A F-for-O substitution (F_O) (site 6 of 12) in gamma-CuMoO4 in P-1 (1 in 24) was studied in r2SCAN, where its substitution energy equals -1.04 eV.

A Ge-for-Pb substitution (Ge_Pb) (next to 2 S and 4 Se) in tetragonal ordered PbS0.2Se0.8 in I4/m (1 in 15) was studied in optB88-vdW (remark: doubtful: it includes the strain energy of another functional's geometry), where its substitution energy equals 0.97 eV.

Within r2SCAN, padmaite (PdBiSe) is found to have a density of states within about 0.4 eV of the Fermi level of 0.397 states/eV per atom.

Within HSE06, tetragonal MgNbPt2(110) in P4/mmm (6.1 Å film) is found to have a density of states within about 0.2 eV of the Fermi level of 0.454 states/eV per atom.

Within LDA, As substituting for P (site 3 of 3) in InAl2P3 in Cc (1 in 24) (remark: doubtful: it includes the strain energy of another functional's geometry) is found to have a substitution energy of 0.15 eV.

Within HSE06, the (101) surface of CoNi4Cu in P4/mmm (7.2 Å film) (remark: doubtful) is found to have a work function of 4.16 eV.

Within HISS, tetragonal Rh2CuAl3(101) in P4/mmm (11.2 Å film) is found to have a density of states within about 0.2 eV of the Fermi level of 0.257 states/eV per atom.

In experiments on SrTiO3 (cubic perovskite, Pm-3m), the ionisation energy is 7.5 eV ((001) face, photoelectron spectroscopy). monoclinic SrTiO3(010) in P21/m (3.8 Å film) was studied in PBEsol, where its ionization potential equals 5.34 eV.

Within PBEsol, monoclinic Ba3Sc2Bi4(110) in C2/m (13.8 Å film) is found to have an ionization potential of 3.31 eV.

Within r2SCAN+SOC, a Sb-for-In substitution (Sb_In) in Bi2Te3-type In2Te3 (1 in 14) (remark: doubtful: the cells may differ in a second way, such as a distortion that only some of them made, so their differences needn't come from the stated change) is found to have a density of states within about 0.4 eV of the Fermi level of 0.138 states/eV per atom.

As substituting for Se (next to 4 Ca) in BaCa2MgSe4 in Cmcm (1 in 16) was studied in PBEsol, where its substitution energy equals 2.81 eV.

orthorhombic Ga2BN2P(100) in Imm2 (6.4 Å film) was studied in r2SCAN, where its surface energy equals 1.18 J/m2.

Within r2SCAN, the (110) surface of SrCaAuAg in F-43m (7.9 Å film) is found to have a surface energy of 0.59 J/m2.

A two-dimensional structure of trigonal ordered SnTe0.25S1.75 in P3m1 (2 layers) was studied in HSE06+D3 (remark: doubtful), where its ionization potential equals 6.76 eV.

Within BEEF-vdW, a neutral Sn antisite on the Si site (Sn_Si) (next to 2 C and 2 Ge) in orthorhombic ordered Sn0.5Si3.5Ge3C in Imm2 (32-atom cell) is found to have a density of states within about 0.4 eV of the Fermi level of 0.198 states/eV per atom.

tetragonal Na2AgPO4 in I-42m was studied in PBEsol, where its static dielectric constant equals 6.0.